First-principles data

Experiment gives MnPt (P4/mmm) a volume of 14.66 Å³/atom (diffraction). Within r2SCAN0, L10 platinum manganese is found to have a volume per atom of 15.1 Å3/atom.